Computed values

TbH2O2Cl in No. 11 | HSE06 hybrid DFT (remark: not the ground state) | net moment: 1.00 μB per atom
LaCrOSe2 in C2/m, (010) surface, 5.8 Å film | r2SCAN meta-GGA | net moment: 0.73 μB per atom
NiRu3Co4 in No. 115 | GGA-PBEsol | net moment: 0.48 μB per atom
V2Hf3S10 in No. 12, atomically thin sheet, 1 layer | rVV10 | net moment: 0.14 μB per atom
NiCo2Fe3 in No. 156, (11-20) face, 4.9 Å film | HSE06 hybrid DFT (remark: not the ground state) | net moment: 2.28 μB per atom
UBi2 (uranium dibismuthide) in No. 129 | HSE12 (remark: not the ground state) | net moment: 0.69 μB per atom
NiRu in No. 156, (11-20) face, 5.2 Å film | r2SCAN meta-GGA | net moment: 0.68 μB per atom
SnCo2Ti in No. 123 | v2-sregTM | net moment: 0.51 μB per atom [observed: SnCo2Ti (L2_1 full Heusler, Fm-3m): saturation moment per atom 0.4875 μB]
Pd3Fe in No. 166 | DFT-LDA | net moment: 0.96 μB per atom [observed: Pd3Fe (Cu3Au type, Pm-3m): saturation moment per atom 1.1 μB (atomically ordered, low temperature)]
Co4TaTi5 in No. 123, (110) face, 6.3 Å film | r2SCAN meta-GGA (remark: doubtful) | net moment: 0.05 μB per atom
Ga2MoSbO8 in No. 65 | GGA-PBEsol (remark: not the ground state; doubtful: two programs disagree under PBEsol) | net moment: 0.01 μB per atom
Rb2MoCl4Br2 in I4/mmm | r2SCAN meta-GGA | net moment: 0.22 μB per atom
OsLi2Cl6 in No. 148, atomically thin sheet, 1 layer | r2SCAN meta-GGA | net moment: 0.22 μB per atom
Pt2Ni in I4/mmm, (001) surface, 16.5 Å film | rVV10 | net moment: 0.55 μB per atom
AlFeCu2O4 in No. 164, (11-20) face, 4.2 Å film | HSE06 hybrid DFT | net moment: 0.62 μB per atom
Fe3Ga, (10-10) film, about 13 Å thick, with Ti for the outermost Fe | GGA-PBEsol (remark: doubtful) | net moment: 1.18 μB per atom